DFT results

HfZr2NbS8 (C2/m), sheet, 1 layer | MS1 (remark: doubtful: it includes the strain energy of another functional's geometry) | formation energy from the elements: -1.4 eV/atom
V6RhCo (Pm-3), neutral Rh vacancy, 32-atom cell, from the pure elements | r2SCAN meta-GGA | E_form: 4.8 eV
ordered Ge0.8Si0.2 (I4_1/amd) | HISS | calculated minimum direct band gap: 1.188 eV [experiment: Ge0.8Si0.2 (hexagonal (lonsdaleite, 2H) random alloy, P63/mmc): band gap = 0.57 eV (nanostructure, 4 K, photoluminescence)]
Hf2Ta2SSe7 (P3m1) | HSE06+D3(BJ) | N(E) within ~0.4 eV of EF: 0.298 states/eV per atom
B3N2P (1 0 0) surface (I-4m2), 4.2 Å film | TASK | work function Φ: 4.8 eV
ordered ZnSn0.5Ge0.5N2 (Pmn2_1), phosphorus incorporated on the nitrogen sublattice (site 1 of 3), 1 in 16 | B3LYP | calculated largest energy gap near the Fermi level: 1.598 eV | calculated E_LUMO − E_HOMO: 1.598 eV
LaScZn2 (1 1 0) surface (P4/mmm), 9.7 Å film | AM05 | work function Φ: 2.6 eV
MnPdP (P4/nmm), neutral palladium vacancy defect, 24-atom cell | r2SCAN meta-GGA | largest displacement of a host atom: 0.093 Å
Pt2AuGa2 (1 0 0) surface (P4/mbm), 7.4 Å film | HSE06 hybrid DFT | calculated band gap: 0.0 eV
Mg8Ni5PdCu2 (P2/m) | DFT (PBEsol) | formation energy from the elements: -0.2 eV/atom
Al7P2As3Sb2 (R3m), neutral aluminum self-interstitial, 56-atom cell | r2SCAN meta-GGA (remark: doubtful) | total spin magnetic moment of the cell: 0.336 μ_B | maximum local spin moment: 0.071 μ_B
ordered Cd0.5Zn0.5Se0.5Te0.5 (Pmn2_1), gallium incorporated on the zinc sublattice, 25% Ga | DFT-LDA | calculated E_LUMO − E_HOMO: 0.000 eV
KTlS (1 0 0) surface (P2_1/m), 22.2 Å film | r²SCAN+SOC | surface energy per unit area: 0.2 J/m2
In4N2PAs (P3m1), neutral antisite nitrogen on the phosphorus sublattice, 32-atom cell, from the pure elements | r2SCAN meta-GGA | E_form: 0.5 eV
Pt4CuGa (C2/m), (100) surface, 11.0 Å film | mBEEF | work function Φ: 5.8 eV
inverse trirutile Cr2WO6 (P42/mnm), (100) surface, 6.8 Å film | HSE06 hybrid DFT (remark: not the ground state) | net magnetic moment μ: 0.7 μB/atom
InNbO4 (P2/c), aluminum incorporated on the indium sublattice, 12.5% Al | HSE06 hybrid DFT | calculated largest energy gap near the Fermi level: 4.858 eV | calculated E_LUMO − E_HOMO: 4.858 eV
U2IrC2 (I4/mmm), neutral antisite iridium on the uranium sublattice, 25-atom cell | DFT (PBEsol) | mean outward displacement of first-shell atoms from the defect site: -0.099 Å | largest displacement of a host atom: 0.213 Å
ordered CdSe0.4Te0.6 (1 0 0) surface (Imm2), 4.5 Å film | HSE06 hybrid DFT | surface energy per unit area: 0.2 J/m2
YZnSbO (1 0 0) surface (P4/nmm), 4.0 Å film | BEEF-vdW | ionization potential (IP): 3.7 eV
AgInGeSe4 (I-4), neutral indium vacancy defect, 35-atom cell | GW (G0W0 from r²SCAN) | calculated E_LUMO − E_HOMO: 1.038 eV
PbAt2 (R-3m), sheet, 1 layer | HSE06 hybrid DFT | calculated band gap: 2.7 eV
perovskite LaTiO3 (1 0 0) surface (Pnma), 5.6 Å film | HISS (remark: doubtful: it includes the strain energy of another functional's geometry) | surface energy per unit area: 1.1 J/m2
Ag3Cu2 (P4/mmm) | PET-OMat-S (machine-learned potential) | incompressibility: 102 GPa